{"formula": "GeSb2SeTe3", "case": "2D slab, uniaxial strain of +3.6% in the sheet plane, transverse to the shortest primitive vector, no Poisson relaxation", "xc": "DFT-LDA", "remark": "doubtful", "electron affinity [eV]": 5.48}
{"formula": "rhombohedral EuLaAu7", "sg": "R-3m", "xc": "PBE+U", "mean atomic volume [Å3/atom]": 22.2}
{"formula": "NaCl-type tin monosulfide", "xc": "DFT (PBE)", "mean atomic volume [Å3/atom]": 25.4, "observed": "volume 24.39 Å³/atom (diffraction)"}
{"formula": "Cd4MgSe5", "sg": "I-4m2", "xc": "DFT (PBEsol)", "mean atomic volume [Å3/atom]": 27.8}
{"formula": "rhombohedral GaAlO3", "sg": "R32", "case": "R32 ordered phase, 29% dissimilar pairs", "xc": "DFT (PBE)", "calculated band gap E_g [eV]": 4.05, "observed": "GaAlO3 (alloy, R-3c): band gap 6.45 eV (film, XPS energy-loss onset)"}
{"formula": "AlB2-type yttrium diboride", "sg": "P6/mmm", "case": "-0.75% uniaxial strain parallel to [1-100]", "xc": "DFT (PBEsol)", "lowest optical phonon frequency at Γ (imaginary shown as negative) [cm-1]": 357.1}
{"formula": "rhombohedral Li2VBiO6", "sg": "R3", "xc": "DFT (PBEsol)", "volumetric mass density [g/cc]": 5.576, "mean NN distance [Å]": 1.923, "a [Å]": 5.210, "c lattice constant [Å]": 14.06, "average distance from the V site to its 6 nearest neighbors [Å]": 1.908}
{"formula": "Fe6Co5Ni", "sg": "Pmmm", "case": "+4.5% shear strain between [010] and [100]", "xc": "DFT (PBE)", "calculated band gap E_g [eV]": 0.00}
{"formula": "trigonal NiIn", "sg": "P3m1", "case": "lattice parameters set to AgIn values", "xc": "DFT (PBE)", "remark": "doubtful", "DOS near E_F (about ±0.2 eV) [states/eV per atom]": 1.185, "mean Fermi velocity ⟨v_F⟩ [10⁵ m/s]": 2.364}
{"formula": "KBiS2", "sg": "R-3m", "case": "P2/m order with 50% unlike pairs", "xc": "HSE06@PBE", "calculated band gap E_g [eV]": 2.14, "observed": "KBiS2 (R-3m): band gap 1.55 eV (powder, diffuse reflectance)"}
{"formula": "hexagonal diamond Si", "sg": "P63/mmc", "case": "-2.25% biaxial strain in the (0001) plane", "xc": "revPBE", "remark": "without LO-TO splitting", "highest-frequency Γ mode without LO–TO splitting [cm-1]": 516, "observed": "unstrained Si (4-layer polytype, P63/mmc): highest zone-centre phonon 516 cm⁻¹ (powder, Raman at room temperature)"}
{"formula": "CdI2-type magnesium bromide", "sg": "P-3m1", "xc": "SevenNet-0+D3(BJ) (machine-learned potential)", "incompressibility [GPa]": 17}
{"formula": "YSc2Ga2N5", "sg": "R-3m", "xc": "PET-OMat-S (machine-learned potential)", "lowest optical phonon frequency at Γ (imaginary shown as negative) [cm-1]": 69.19}
{"formula": "Ge2Sc2STe4", "sg": "Cm", "xc": "HSE03", "calculated band gap E_g [eV]": 1.30}
{"formula": "triclinic IrCu", "sg": "P-1", "xc": "DFT (r2SCAN)", "a [Å]": 4.370, "b [Å]": 6.009, "c lattice constant [Å]": 6.043, "volumetric mass density [g/cc]": 15.38, "mean NN distance [Å]": 2.435, "shortest interatomic distance involving Ir [Å]": 2.460}
{"formula": "tetragonal PbSi4Ge5", "sg": "I-4m2", "xc": "DFT (PBEsol)", "remark": "doubtful: it includes the strain energy of another functional's geometry", "E_form [eV atom⁻¹]": 0.12}